Computed values

According to vdW-DF3-opt1, AsTe2 (C2/m) (+4.5% shear strain between [001] and [010]) (remark: without LO-TO splitting) has a highest optical phonon frequency at Γ of 190 cm-1.

At the PBEsol level, SbAsV2O8 (P2) shows a hole effective mass mh* harmonically averaged over directions of 1.543 m_0.

At the HSE12+SOC level, TiGe (P4/mmm) shows an electronic DOS in a window of about ±0.2 eV centered on the Fermi energy of 0.357 states/eV per atom.

At the r2SCAN level, CdZn4Se2Te3 (R3m) (+2% uniaxial strain parallel to [1-100]) (remark: without LO-TO splitting) shows a highest optical phonon frequency at Γ of 223 cm-1.

At the PBEsol level, Sr2CN2Cl2 (C2/m) shows a lowest optical phonon frequency at Γ (imaginary shown as negative) of 89.15 cm-1, a lattice thermal conductivity (κxx + κyy + κzz)/3 at 300 K of 4.054 W/m-K and an average lattice thermal conductivity of the isotopically pure crystal at 300 K of 4.088 W/m-K.

According to r2SCAN, BaPtZn2Ga (I4mm) has an electronic DOS in a window of about ±0.2 eV centered on the Fermi energy of 0.454 states/eV per atom, a direction-averaged Drude plasma frequency of 4.137 eV, a free-carrier plasma energy in the ab plane of 4.184 eV, an unscreened plasma frequency along c of 4.040 eV, a ⟨ρλ⟩ (orientational average) of 19.15 10⁻¹⁶ Ω m² and a basal-plane ρλ of 18.43 10⁻¹⁶ Ω m².

At the PBEsol level, lead diselenide (PbSe2) (I4/mcm) (under biaxial strain of +1.5% in the (001) plane) (remark: without LO-TO splitting) shows a highest optical phonon frequency at Γ of 256 cm-1.

At the PBEsol+DMFT level, Mn3Co (P63/mmc) shows a largest persistent d-electron local moment in the paramagnet of 0.325 μ_B, a max. d-shell μ_inst of 2.045 μ_B and a quasiparticle mass enhancement of 1.469.

According to r2SCAN, CrB-type NbB (Cmcm) (+1.6% biaxial strain in the (001) plane) has a lattice parameter a of 3.351 Å, a b-axis lattice constant of 8.884 Å, a c of 3.141 Å, a density ρ of 7.366 g/cm3, an average distance from each atom to its closest neighbor of 2.147 Å and a shortest bond length from B to its first coordination sphere of 1.868 Å. Experimentally, NbB (Cmcm) has a = 3.297, b = 8.722, c = 3.165 Å (on the paper's own axes). Experimentally, unstrained NbB (δ, CrB type, Cmcm) has a density of 7570 kg/m³.

According to SevenNet-0+D3(BJ) (machine-learned potential), AlInGa2S4Se2 (P1) has a mean atomic volume of 23 A^3/atom.

At the HSE06+D3(BJ) level, Sn3S2Se4 (P3m1) (-1% uniaxial strain parallel to [0001]) shows a calculated minimum direct band gap of 1.707 eV, an elastic strain energy of 0.276 meV atom⁻¹ and a uniaxial stress σ (positive in tension) of -0.391 GPa.

According to DSH, Hg2GeTe4 (I-4) has a calculated band gap of 0.9 eV. In experiments on Hg2GeTe4 (I-4), the band gap is 0.4 eV (polycrystal, Goldsmid-Sharp estimate from the measured Seebeck maximum).

According to PBEsol, In3P2As (Imm2) has a mean atomic volume of 26 A^3/atom.

At the PET-OMat-S (machine-learned potential) level, NaNO2 (Imm2) (at 2.5 GPa) shows a lowest optical phonon frequency at Γ (imaginary shown as negative) of 142.4 cm-1.

At the HSE06 level, YPt (P63/mmc) shows an electronic DOS in a window of about ±0.2 eV centered on the Fermi energy of 0.338 states/eV per atom and a mean Fermi velocity ⟨vF⟩ of 7.418 10⁵ m/s.

According to vdW-DF3-opt2, CuGaSTe (I212121) has a mean atomic volume of 23 A^3/atom.